Computed values

Ti2RuO5 (titanium ruthenium oxide) [Cc, no. 9] | r2SCAN+U | cell volume per atom: 10.5 Å³ per atom
C42H22O2N6S8 [P-1, no. 2] | HSE06+D3 | cell volume per atom: 10.9 Å³ per atom
SnGe2Sb [P21/m] | r2SCAN+rVV10 | cell volume per atom: 27.9 Å³ per atom
NaCoF3 (sodium cobalt fluoride) [Cmcm, no. 63] | r2SCAN+U | cell volume per atom: 11.4 Å³ per atom; vs experiment: NaCoF3 (Pnma): volume 11.83 Å³/atom (293 K, diffraction)
MgAl2SiO6 [P2/c] | r2SCAN | cell volume per atom: 9.6 Å³ per atom
CrSbSe3 [Pnma] | r2SCAN+rVV10 | cell volume per atom: 23.5 Å³ per atom
BaLaO2 [P-3m1] | r2SCAN | cell volume per atom: 22.2 Å³ per atom
Rb5ZnGeBr3 [P4/mmm] | r2SCAN | cell volume per atom: 42.7 Å³ per atom
ilmenite-type AgSbO3 | r2SCAN | cell volume per atom: 13.8 Å³ per atom; vs experiment: AgSbO3 (Fd-3m): volume 13.44 Å³/atom (298 K, diffraction)
MgSnSe (magnesium tin selenide) [Imm2, no. 44] | r2SCAN+rVV10 | cell volume per atom: 28.9 Å³ per atom
ScRhB (scandium rhodium boride) [P-62m, no. 189] | r2SCAN | cell volume per atom: 12.9 Å³ per atom
BaTi2Se5 (barium titanium selenide) [Cm, no. 8] | r2SCAN | cell volume per atom: 25.2 Å³ per atom
SrNb2O5 (strontium niobium oxide) [P2/m, no. 10] | r2SCAN | cell volume per atom: 13.2 Å³ per atom
SrCu3SbO5 [P-1, no. 2] | r2SCAN | cell volume per atom: 14.3 Å³ per atom
ErH2(BH4) [Ibam] | r2SCAN+rVV10 | cell volume per atom: 8.4 Å³ per atom
ZnGaAsPo [P3m1, no. 156] | r2SCAN | cell volume per atom: 26.9 Å³ per atom
AgCu3S8 [C2/m] | r2SCAN+rVV10 | cell volume per atom: 17.0 Å³ per atom
Cs3AgO (cesium silver oxide) [P63/mmc, no. 194] | r2SCAN | cell volume per atom: 40.6 Å³ per atom
intermetallic W6Co7 [R-3m, no. 166] | r2SCAN | cell volume per atom: 12.8 Å³ per atom
Fe2MoO4 (iron molybdenum oxide) [C2/m, no. 12] | r2SCAN+U | cell volume per atom: 11.4 Å³ per atom
θ-TaN, no spin | r2SCAN | cell volume per atom: 10.8 Å³ per atom; vs experiment: TaN (P-6m2): volume 10.78 Å³/atom (diffraction)
LiY2TaS6 (lithium yttrium tantalum sulfide) [P21/c, no. 14], no spin | r2SCAN+rVV10 | cell volume per atom: 19.4 Å³ per atom
Si3B4 [P-1] | r2SCAN | cell volume per atom: 12.5 Å³ per atom
DyZr3N2 [Imm2] | r2SCAN | cell volume per atom: 17.4 Å³ per atom